[HSE06] MoS4W, 2D sheet: calculated band gap = 2.23 eV
[HSE06] AlO6Sc3 (R3): calculated band gap = 6.20 eV
[PBEsol+D3(BJ)] Al2Ga6Se7Te (P3m1): calculated band gap = 0.52 eV
[r2SCAN0] AlGaIn2Sb4 (Pmm2): calculated band gap = 1.41 eV
[HSE06] GaLi3SrTe4 (P-43m): calculated band gap = 1.68 eV
[GW (G₀W₀@PBEsol)] HfTiSi2O8 (I-4m2), +2.4% biaxial strain in the (001) plane: calculated band gap = 4.28 eV
[HSE06@PBE] BMgNaO3 (C2/c), ε_[100] = +0.5%, uniaxial: calculated band gap = 5.34 eV
[GW (G₀W₀@LDA)] S3TeW2 (P3m1): calculated band gap = 1.03 eV
[GW (G₀W₀@LDA)] Al3AsP2 (P3m1): calculated band gap = 1.80 eV
[revTPSS] HfO2 (P4_2/mnm), in the TiO2 lattice: calculated band gap = 4.28 eV; vs experiment: unstrained HfO2 (phase not stated): band gap = 5.5 eV (bulk)
[PBEsol0] GeS4Se4Sn2Ti (C2): calculated band gap = 2.68 eV
[AM05] LiNb2O5 (Cmcm), in the LiV2O5 lattice: calculated band gap = 0.00 eV
[revTPSS] NbO8Rb3 (I-42m), under biaxial strain of -0.5% in the (100) plane: calculated band gap = 2.99 eV
[PBE] Ti2Ru2AsP (P-6): calculated band gap = 0.00 eV
[RPBE] NiSbSe4 (P2/m): calculated band gap = 0.00 eV
[HSE06@PBE] Hf3O8Sn (I2_12_12_1): calculated band gap = 5.60 eV
[WC] InAsO4 (P3121), +2.4% biaxial strain in the (0001) plane: calculated band gap = 2.44 eV
[WC] PbZnSe2 (P3m1): calculated band gap = 0.49 eV
[HSE06] Ga2HgS4 (Ama2): calculated band gap = 1.71 eV; vs experiment: Ga2HgS4 (I-4): band gap = 2.84 eV
[HSE06+D3(BJ)-ATM] AlGa2In3P6 (C222), in the In3Ga2AlAs6 lattice: calculated band gap = 1.34 eV
[PW91] Co2Hf (Fd-3m), P = 3 GPa: calculated band gap = 0.00 eV
[GW (G₀W₀@PBE)] HfO4Ti (P-4m2): calculated band gap = 4.00 eV; vs experiment: HfO4Ti (orthorhombic, Pbcn): optical gap = 3.42 eV (film, annealed, indirect allowed transition, XPS Hf:Ti 0.38:0.62, optical absorption)
[PBE0] O2Ti (P3_221), +1.6% biaxial strain parallel to (0001), zero out-of-plane strain: calculated band gap = 5.48 eV; vs experiment: unstrained O2Ti (I41/amd): band gap = 3.4 eV
[HSE06@PBE] MgSe2Sn (P4mm): calculated band gap = 0.85 eV
[r2SCANh] h-BN (P63/mmc), +2.4% biaxial strain in the (0001) plane: calculated band gap = 4.66 eV; vs experiment: unstrained BN (hexagonal, P63/mmc): band gap = 6.5 eV (approximate value)
[vdW-DF2] CoGeNiSi (Pmn2_1), in the PdNiGeSi lattice: calculated band gap = 0.00 eV
[r2SCAN] Al6P2As3Sb (Cm), +1.6% uniaxial strain along [001]: calculated band gap = 1.76 eV
[PBEsol] GaSe, 2D sheet: calculated band gap = 2.10 eV
[r2SCAN] Hg3SeTe2 (C222), on the lattice of Cd3SeTe2: calculated band gap = 0.00 eV
[PBE] CGeSi2 (P6_3mc), +4.5% biaxial strain parallel to (0001), zero out-of-plane strain: calculated band gap = 0.00 eV
[r2SCAN] IrPt7Si8 (Pm), under biaxial strain of +3% in the (100) plane: calculated band gap = 0.00 eV
[PBEsol] AlN2Y (R3m), P = 1.5 GPa: calculated band gap = 1.84 eV